formula; space group; system; functional; remark; result; measured
intermetallic HfZrWMo₃; R3m; neutral point defect Mo_Hf, periodic cell with 24 atoms; LDA; -; electronic DOS in a window of about ±0.4 eV centered on the Fermi energy 0.641 states/eV per atom; -
TiIrO4; Cmmm; -; PBE+U; -; electronic DOS in a window of about ±0.4 eV centered on the Fermi energy 0.354 states/eV per atom; -
NbSi₂C₃; I-4m2; neutral point defect Cuᵢ, periodic cell with 30 atoms; WC; -; electronic DOS in a window of about ±0.4 eV centered on the Fermi energy 0.347 states/eV per atom; -
Nb₄BCP₂; P-3m1; neutral point defect C_P, periodic cell with 32 atoms; PBEsol; -; electronic DOS in a window of about ±0.4 eV centered on the Fermi energy 0.261 states/eV per atom; -
TaW3S4Se4; P3m1; Nb substituting for W (site 3 of 3), 1 in 9; LDA; doubtful; electronic DOS in a window of about ±0.4 eV centered on the Fermi energy 0.277 states/eV per atom; -
In₃NPAs; P3m1; neutral point defect V_N, periodic cell with 24 atoms; LAK; -; electronic DOS in a window of about ±0.4 eV centered on the Fermi energy 0.167 states/eV per atom; -
Ga2PSb; P3m1; neutral Sb-on-P antisite, 36-atom cell; PBE; -; electronic DOS in a window of about ±0.4 eV centered on the Fermi energy 0.073 states/eV per atom; -
zirconium niobium nitride ZrNb₃N₄; Pm-3m; -; PBEsol; -; electronic DOS in a window of about ±0.4 eV centered on the Fermi energy 0.480 states/eV per atom; -
β-MnO₂; -; neutral point defect V_O, periodic cell with 24 atoms; PBEsol; -; "electronic DOS in a window of about ±0.4 eV centered on the Fermi energy 0.329 states/eV per atom; spin polarization P close to the Fermi level -4.27 %; M_tot per cell 0.172 μ_B; maximum local spin moment 2.987 μ_B"; -
niobium tungsten molybdenum sulfide Nb₂WMoS₈; Cm; -; vdW-DF2; doubtful; electronic DOS in a window of about ±0.4 eV centered on the Fermi energy 0.444 states/eV per atom; -
PtSeTe; P3m1; -; PBEsol; doubtful; electronic DOS in a window of about ±0.4 eV centered on the Fermi energy 0.334 states/eV per atom; -
gamma-Ni; -; -; PBEsol; -; "electronic DOS in a window of about ±0.4 eV centered on the Fermi energy 1.500 states/eV per atom; spin polarization P close to the Fermi level -68.44 %; maximum local spin moment 0.649 μ_B; isotropically averaged Drude plasma energy 7.316 eV; orientation-averaged ρλ product 3.871 10⁻¹⁶ Ω m²"; "ordered moment = 0.6 μB (fcc, for Ni, 0 K, neutron diffraction), plasma energy = 4.88 eV (Drude fit by eye to infrared optical constants); Ni (Fm-3m): product of resistivity and mean free path = 18.3 10⁻¹⁶ Ω m² (film, 295 K, by Fuchs' model, Fuchs-Sondheimer fit of resistivity against thickness)"